In experiments on RbF (Fm-3m), the highest zone-centre phonon is 156 cm⁻¹ (far-infrared reflection).
Q: What does r2SCAN, harmonic give for cubic RbF (rubidium fluoride) in Pm3̄m, No. 221?
A: The lowest optical phonon frequency ω_opt(Γ) in r2SCAN (< 0 if imaginary) is 130 cm-1, the r2SCAN frequency of the highest-lying Γ phonon before the LO-TO correction is 130 cm-1, the ω_min at cell-doubling q-points (r2SCAN, negative if imaginary) is 25 cm-1, the max. imag. phonon freq. (r2SCAN, listed as negative, 0 if none) is 0 cm-1, the maximum phonon frequency (r2SCAN) is 270 cm-1 and the r²SCAN mean phonon frequency is 129 cm-1.

Q: What does r2SCAN give for orthorhombic Ti₄MoNi₃ in Cmmm, No. 65?
A: The mass per unit volume is 6.90 g/cm3, the formation energy ΔEcp relative to the most competing phases is 30 meV per atom, the cohesive energy of the solid is 5.10 eV/atom and the electronic density of states at the Fermi level N(EF) is 0.93 per eV per atom.

Task: estimate the r2SCAN result for monoclinic IrAsP in P2₁/c, No. 14.
Answer: mean atomic volume 16 Å3/atom

Q: What does r2SCAN give for Y2MnFeO6 in P21/c?
A: The mass per unit volume is 5.69 g/cm3, the formation energy ΔEcp relative to the most competing phases is 6 meV per atom and the cohesive energy of the solid is 6.23 eV/atom.

Task: estimate the r2SCAN result for monoclinic Pd₄SnH₂ in C2, No. 5.
Answer: heat of formation -0.3 eV/atom

Q: What does r2SCAN give for the tetragonal Tl₂SnGeTe₄(100) surface in I4̄2m, No. 121?
A: The surface energy is 0.2 J/m2.

Q: What does r2SCAN give for tetragonal Nb₅CuB₃ in I4/mcm, No. 140?
A: The heat of formation is -0.5 eV/atom.

Experiment gives TeO2 (P41212) a cohesive energy of 241.8 kcal/mol.
Q: What does diffusion Monte Carlo on cohesion (with LDA's fixed nodes) give for monoclinic TeO₂ (tellurium(IV) oxide) in P2₁/c, No. 14?
A: The DMC cohesive energy is 3.47 eV/atom.

Task: estimate the r2SCAN+rVV10 result for orthorhombic BaSrAu₂As₂ in Pmma, No. 51.
Answer: mean atomic volume 26 Å3/atom

Task: estimate the HSE06 result for monoclinic Sr₂LaTaO₆ in Pc, No. 7.
Answer: calculated energy gap 5.8 eV

Q: What does r2SCAN give for trigonal Mn₂Fe₂GaGe in P3m1, No. 156?
A: The heat of formation is -0.1 eV/atom.

Q: What does r2SCAN give for trigonal BiGeSbO₆ in P312, No. 149?
A: The calculated energy gap is 3.0 eV.

Task: estimate the r2SCAN+rVV10 result for trigonal TlSbO₃ in P3̄1c, No. 163.
Answer: heat of formation -1.4 eV/atom

Q: What does r2SCAN give for Mn2NiCu5 in P4/mmm?
A: The shear elastic modulus is 61 GPa and the Young modulus is 160 GPa.

Task: estimate the r2SCAN+rVV10 result for trigonal CoPt₂Te₄ in P3̄m1, No. 164.
Answer: magnetization M 0.0 μB per atom

Q: What does r2SCAN give for the (010) surface of Ti2Fe3Al in Cmcm?
A: The workfunction is 4.2 eV.

Task: estimate the r2SCAN+rVV10 result for monoclinic Y₄As₂Se₃ in C2/m, No. 12.
Answer: calculated Eg^dir 1.35 eV

Task: estimate the G0W0 with spin-orbit coupling result for SbBrCl6 in C2/m.
Answer: calculated energy gap 3.5 eV

Task: estimate the r2SCAN+U result for cubic CaCu₃Al₂Os₂O₁₂ in Pn3̄, No. 201.
Answer: calculated energy gap 0.6 eV

Q: What does r2SCAN+rVV10 give for monoclinic PtGaTaTe₅ in P2₁/m, No. 11?
A: The magnetization M is 0.0 μB per atom.

Task: estimate the r2SCAN result for monoclinic Ni₆Ir in C2/m, No. 12.
Answer: mean atomic volume 11 Å3/atom

Experiment gives Cr2P2O7 (C2/c) a volume of 11.83 Å³/atom (140 K, diffraction).
Task: estimate the r2SCAN+U result for monoclinic Cr₂P₂O₇ (chromium(II) pyrophosphate) in C2/m, No. 12.
Answer: mean atomic volume 12 Å3/atom

Q: What does r2SCAN give for trigonal BaPt₂O₅ in P3̄m1, No. 164?
A: The mass per unit volume is 8.86 g/cm3, the formation energy ΔEcp relative to the most competing phases is 33 meV per atom and the cohesive energy of the solid is 4.74 eV/atom.

Task: estimate the r2SCAN+DMFT at 600 K with a fixed double counting, paramagnetic result for orthorhombic Mo₂MnB₄ in Immm, No. 71 (double counting: fixed, bands: r2scan, kelvin: 600).
Answer: gap in the paramagnetic DMFT spectral function 0.0 eV, long-time μ_loc (DMFT) 1.52 μ_B and instantaneous on-site magnetic moment m_inst (DMFT) 2.39 μ_B

Q: What does r2SCAN+U give for V6(PO4)4(OH)3F in P1?
A: The heat of formation is -2.4 eV/atom.

Q: What does r2SCAN give for rhombohedral Co₇Pt₆ in R3̄m, No. 166?
A: The heat of formation is -0.1 eV/atom.

Q: What does r2SCAN give for Mn2Fe2AlB4 in Immm?
A: The B0 is 183 GPa.

Q: What does r2SCAN+rVV10 give for GeSbBr8 in P-1?
A: The mass per unit volume is 4.06 g/cm3, the formation energy ΔEcp relative to the most competing phases is 11 meV per atom and the cohesive energy of the solid is 2.46 eV/atom.

Q: What does r2SCAN+rVV10 give for orthorhombic Mo₃CoP₄ in Pmn2₁, No. 31?
A: The mean atomic volume is 14 Å3/atom.

Task: estimate the r2SCAN result for Li2Ba2B15 in P4/mmm.
Answer: mean atomic volume 10 Å3/atom

Q: What does r2SCAN+U give for orthorhombic Fe₂TiO₅ (iron(III) titanate) in Cmc2₁, No. 36?
A: The stabilization energy of the most stable spin configuration found, collinear or not, relative to the trial's own configuration is 10.6 meV per magnetic atom, the noncollinear stabilization energy with the crystal structure held fixed is 8.6 meV per magnetic atom, the angle between the nearest non-collinear spins is 101 °, the noncollinear stabilization energy relative to the most stable collinear configuration is 10.6 meV per magnetic atom, the stabilisation energy of non-coplanar magnetic order with respect to the lowest-energy planar or collinear order is 0.0 meV per magnetic atom and the energy gain of the most stable spin configuration, collinear or otherwise, over ferromagnetic alignment is 196 meV per magnetic atom.

Q: What does r2SCAN+rVV10 give for orthorhombic CaPb₂SnPo₂Te₂ in Pmmm, No. 47?
A: The mean atomic volume is 34 Å3/atom.